First-principles data

Q: What does DFT (PBE) give for CeCu2Ge2 [I4/mmm]?
A: The a is 4.163 angstrom and the cell length c is 10.22 angstrom.
Experimentally, it has a = 4.17, c = 10.2 Å (X-ray powder diffraction).

Q: What does DFT (PBE) give for the (100) surface plane of lithium nickel oxide [C2/m, no. 12] (4.8-Å-thick slab)?
A: The surface energy σ is 0.64 J/m2.

Task: estimate the SevenNet-0 (machine-learned potential) result for the (010) surface plane of ordered Hf<sub>0.5</sub>Zr<sub>0.5</sub>O<sub>2</sub> [Pc, no. 7] (10.6-Å-thick slab).
Answer: surface energy σ 1.03 J/m2

Task: estimate the PBE+D3(BJ) result for Br<sub>S</sub> (next to 2 Si) in ordered Sn<sub>0.5</sub>Si<sub>0.5</sub>S<sub>2</sub> [P-4m2, no. 115] (1 of 16 replaced) (remark: doubtful).
Answer: total spin magnetic moment of the cell 0.332 Bohr magnetons and maximum site-projected spin moment 0.046 Bohr magnetons

Q: What does HSE06@PBE give for Zr<sub>2</sub>GeSiO<sub>8</sub> [I-4, no. 82]?
A: The theoretical VBM–CBM gap is 5.99 eV.

Q: What does DFT (PBEsol) give for cubic hafnium oxide [Fm-3m, no. 225]?
A: The a is 5.020 angstrom, the volumetric mass density is 11.05 g/cc, the ⟨d<sub>NN</sub>⟩ is 2.174 angstrom and the average distance from Hf to its 8 nearest neighbors is 2.174 angstrom.
Experiment gives HfO2 (Fm-3m) a = 5.115 Å (fluorite) and a density of 10.43 g/cm³ (cubic).

Q: What does r2SCAN meta-GGA give for the (010) surface plane of NiCoSi<sub>2</sub> [Pmn2<sub>1</sub>, no. 31] (5.2-Å-thick slab)?
A: The vacuum work function is 5.03 eV.

Q: What does DFT (PBE) give for ordered AlP<sub>0.5</sub>As<sub>0.5</sub> [P3m1, no. 156]?
A: The a is 3.963 angstrom, the cell length c is 6.511 angstrom, the volumetric mass density is 2.998 g/cc, the ⟨d<sub>NN</sub>⟩ is 2.412 angstrom and the average distance from Al to its 4 nearest neighbors is 2.432 angstrom.

Task: estimate the r2SCAN meta-GGA result for a sheet of TlIn2I3 (remark: doubtful: it includes the strain energy of another functional's geometry).
Answer: heat of formation -0.66 eV/atom

Task: estimate the DFT (PBEsol) result for the (010) surface plane of GaAl<sub>2</sub>InAs<sub>3</sub>Sb [Cm, no. 8] (8.3-Å-thick slab).
Answer: E<sub>vac</sub> − E<sub>VBM</sub> 5.05 eV

Task: estimate the DFT (PBE) result for Ga<sub>3</sub>YO<sub>6</sub> [R3, no. 146].
Answer: volumetric mass density 5.907 g/cc, ⟨d<sub>NN</sub>⟩ 1.984 angstrom, a 5.249 angstrom, cell length c 13.93 angstrom, average distance from Y to its 6 nearest neighbors 2.289 angstrom and average distance from Ga to its 6 nearest neighbors 2.043 angstrom

Task: estimate the r2SCAN meta-GGA result for the (100) surface plane of rutile vanadium dioxide [P4<sub>2</sub>/mnm, no. 136] (11.3-Å-thick slab) (remark: doubtful: it includes the strain energy of another functional's geometry).
Answer: surface energy σ 0.68 J/m2

Task: estimate the DFT (PBEsol) result for S<sub>O</sub> in cesium superoxide [I4/mmm, no. 139] (1-in-16 doping, with -2% equibiaxial strain parallel to (001)).
Answer: a 4.237 angstrom, cell length c 7.324 angstrom, average distance from the dopant site to its nearest neighbor 1.550 angstrom and relative change in volume per atom 2.292 %

Q: What does DFT (PBEsol) give for NbTaSc<sub>2</sub>O<sub>8</sub> [Cmmm, no. 65]?
A: The theoretical VBM–CBM gap is 2.06 eV.

Q: What does PBE+D3(BJ) give for a 2D form of ordered InSe<sub>0.5</sub>S<sub>0.5</sub> [P3m1, no. 156] (thickness 1 layer)?
A: The hole eff. mass (directional harmonic avg.) is 3.991 mₑ.

Task: estimate the DFT (PBEsol) result for Hf<sub>3</sub>Si<sub>2</sub> [P4/mbm, no. 127].
Answer: theoretical VBM–CBM gap 0.00 eV

Q: What does SevenNet-0+D3(BJ) (machine-learned potential) give for the (001) surface plane of wolframite-type scandium tantalate (7.7-Å-thick slab)?
A: The surface energy σ is 1.60 J/m2.

Q: What does DFT (PBEsol) give for S<sub>N</sub> (site 1 of 3) in Hf<sub>6</sub>CN<sub>5</sub> [P-3m1, no. 164] (1 of 15 replaced) (remark: doubtful: it includes the strain energy of another functional's geometry)?
A: The energy of substitution is 2.83 eV.

Q: What does rev-vdW-DF2 give for a 2D form of cobalt(II) iodide [P-3m1, no. 164] (4 monolayers)?
A: The vacuum work function is 4.80 eV.

Task: estimate the DFT (PBE) result for the (010) surface plane of TiZrHfN<sub>3</sub> [Imm2, no. 44] (9.0-Å-thick slab).
Answer: mean density of states in a window of roughly ±0.2 eV centred on E<sub>F</sub> 0.472 states/eV per atom

Q: What does HSE06 hybrid DFT give for neutral Cd<sub>S</sub> in černýite (copper cadmium tin sulfide) (simulation box of 32 atoms) (remark: doubtful)?
A: The theoretical largest eigenvalue gap in the neighborhood of the Fermi level is 0.348 eV.
Experiment gives undoped Cu2CdSnS4 (tetragonal, I-42m) a band gap of 1.4 eV.

Task: estimate the DFT (PBEsol) result for neutral Vac<sub>P</sub> in Al<sub>2</sub>In<sub>2</sub>N<sub>3</sub>P [Cm, no. 8] (pure-element reservoirs, 32-atom supercell).
Answer: ΔE<sub>f</sub> 2.17 eV

Q: What does HSE03 give for alpha-platinum dioxide [P-3m1, no. 164]?
A: The theoretical VBM–CBM gap is 2.63 eV.
In experiments on PtO2 (P-3m1), the band gap is 1.8 eV (nanostructure, quoted from Jin et al.).

Task: estimate the revTPSS result for the (110) surface plane of In<sub>2</sub>Sc<sub>2</sub>YN<sub>5</sub> [I4mm, no. 107] (4.7-Å-thick slab).
Answer: theoretical VBM–CBM gap 0.26 eV

Task: estimate the DFT (PBE) result for the (110) surface of PbBi [P4/mmm] (12.2 Å film) (remark: doubtful: it includes the strain energy of another functional's geometry).
Answer: surface energy σ 0.29 J/m2

Q: What does r2SCAN meta-GGA give for the (11-20) surface plane of Pt<sub>2</sub>Ti<sub>2</sub>GeSi [R3m, no. 160] (4.2-Å-thick slab)?
A: The ⟨d<sub>NN</sub>⟩ is 2.441 angstrom, the geometric slab thickness excluding atomic radii is 2.322 angstrom and the shortest interatomic distance is 2.391 angstrom.

Task: estimate the r2SCAN meta-GGA result for In<sub>Zn</sub> in ZnCdMgTe<sub>3</sub> [P3m1, no. 156] (1 of 4 replaced).
Answer: a 4.572 angstrom, cell length c 11.11 angstrom, average distance from the dopant site to its 4 nearest neighbors 2.959 angstrom and relative change in volume per atom 3.203 %

Q: What does DFT-LDA give for Cr<sub>W</sub> in WSiC<sub>2</sub> [P6<sub>3</sub>mc, no. 186] (1 of 8 replaced) (remark: doubtful: it includes the strain energy of another functional's geometry)?
A: The energy of substitution is 0.14 eV.

Q: What does DFT (PBE) give for the (10-10) surface of ZrTiN2 [R-3m] (5.4 Å film)?
A: The surface energy σ is 2.50 J/m2.

Q: What does DFT (PBEsol) give for P<sub>S</sub> in ordered CdS<sub>0.5</sub>Se<sub>0.5</sub> [P-4m2, no. 115] (1-in-8 doping, with +3% equibiaxial strain parallel to (001)) (remark: doubtful)?
A: The energy of substitution is 2.18 eV.

Task: estimate the r2SCAN meta-GGA result for the (010) surface of NbVO5 [Cm] (5.5 Å film).
Answer: ⟨d<sub>NN</sub>⟩ 1.732 angstrom, geometric slab thickness excluding atomic radii 4.986 angstrom and shortest interatomic distance 1.589 angstrom

Q: What does DFT (PBE) give for CdSb<sub>4</sub> [P2<sub>1</sub>/c, no. 14]?
A: The mean atomic volume is 34.0 A^3/atom.